Simulation summary

| Crystal | Symmetry | Case | Theory | Remark | Result | experiment |
|---|---|---|---|---|---|---|
| Sb2Se3 | - | sheet | PBE | - | electron affinity 4.46 eV | - |
| Pt2Co2GeSi3 | Pm, no. 6 | (001) plane strained biaxially by -1.2% | PBEsol | - | lattice constant a 5.226 Å; lattice constant b 3.406 Å; lattice constant c 5.993 Å; density 10.35 g/cm³; mean distance to the nearest neighbour 2.339 Å; shortest distance from Co to its first shell of neighbours 2.308 Å | - |
| ScNbC2 | P4/mmm, no. 123 | - | r2SCAN | - | density of states within about 0.4 eV of the Fermi level 0.176 states/eV per atom | - |
| Li2NbPO6 | R3, no. 146 | keeping the Li2NbSbO6 lattice | mBJ | - | computed smallest direct gap 3.421 eV | - |
| PtAu | P-6m2, no. 187 | - | RPBE | - | volume 17.2 Å³/atom | - |
| ordered Sn0.1Si0.9 | I-4m2, no. 119 | - | revTPSS | doubtful: it includes the strain energy of another functional's geometry | energy of formation 0.06 eV/atom | - |
| SnPb4SeTe4 | R3m, no. 160 | - | revTPSS | - | energy of formation -0.41 eV/atom | - |
| GeGaSbTe4 | R3m, no. 160 | - | rVV10 | - | computed band gap 0.00 eV | - |
| Pb2SeTe | R-3m | - | AM05 | without LO-TO splitting | top optical phonon 126 cm-1 | - |
| ordered Ga0.75Al0.25N | Cm, no. 8 | - | PBEsol | - | computed smallest direct gap 2.369 eV | Ga0.75Al0.25N (alloy, P63mc): band gap = 3.95 eV (film, 106 nm, 300 K, spectroscopic ellipsometry) |
| ordered W0.5Mo0.5N | Pmc21, no. 26 | (100) plane strained biaxially by +1.5% | PBE | - | density of states within about 0.2 eV of the Fermi level 0.413 states/eV per atom | - |
| In6P5As | Pm, no. 6 | (001) plane strained biaxially by +1% | PBEsol | - | energy relative to the unstrained cell 2.107 meV/atom; mean in-plane stress, positive in tension 1.308 GPa | - |
| HfMo2N3 | P63/mmc, no. 194 | (11-20) plane strained biaxially by +2% | PET-OMat-S (machine-learned potential) | - | volume 10.9 Å³/atom | - |
| ordered Si0.5Ge0.5 | R-3m, no. 166 | (0001) plane strained biaxially by -0.5% | PBEsol | - | lowest optical phonon at the zone centre (negative if imaginary) 72.83 cm⁻¹ | - |
| cubic trisilicon tetranitride | - | - | PBE | - | lowest optical phonon at the zone centre (negative if imaginary) 304.6 cm⁻¹; mean electronic relative permittivity 5.294; long-wavelength refractive index (mean over directions) 2.301; birefringence (extraordinary less ordinary index) 0.000 | Si3N4 (P63/m): electronic permittivity = 4; Si3N4 (amorphous): refractive index = 2.05 (infrared) |
| stannic selenide | I-42d, no. 122 | - | PBE | - | bulk modulus 10 GPa | - |
| AlNbO4 | P-4m2 | - | SevenNet-0 (machine-learned potential) | - | energy of formation -2.55 eV/atom | - |
| HfN | P63/mmc | +3.6% uniaxial strain along [0001], other dimensions held | PBEsol | - | lowest optical phonon at the zone centre (negative if imaginary) 117.8 cm⁻¹ | - |
| Ca3NiReSe7 | I4mm, no. 107 | at 3 GPa | PBEsol | - | change in volume -5.635 % | - |
| ordered Ge0.5Si0.5O2 | Cmmm, no. 65 | uniaxially strained by +2% along [001], zero transverse strain | PBEsol | - | mean distance to the nearest neighbour 1.827 Å; shortest distance from O to its first shell of neighbours 1.808 Å; longest distance from O to its first shell of neighbours 1.928 Å | - |
| CrMnS2 | P4/mmm, no. 123 | - | SevenNet-l3i5 (machine-learned potential) | - | elastic constant C44 26.08 GPa; Poisson's ratio (Hill average) 0.300; longitudinal speed of sound in a polycrystal 5.269 km/s; transverse speed of sound in a polycrystal 2.817 km/s; elastic Debye temperature 370.6 K | - |
| In2GaAlO6 | P-6m2, no. 187 | - | PBEsol | - | computed smallest direct gap 2.107 eV | - |
| Ga2Al3P2As3 | R3m | +2% uniaxial strain along [1-100] | PBEsol | - | mean transverse strain -0.482 % | - |
| Heusler MnRu2Si | Fm-3m, no. 225 | - | PBE | - | density of states within about 0.2 eV of the Fermi level 0.577 states/eV per atom; mean Fermi velocity 2.958 10⁵ m/s; spin polarisation near the Fermi level 95.66 %; largest spin moment on one atom 2.795 μB | - |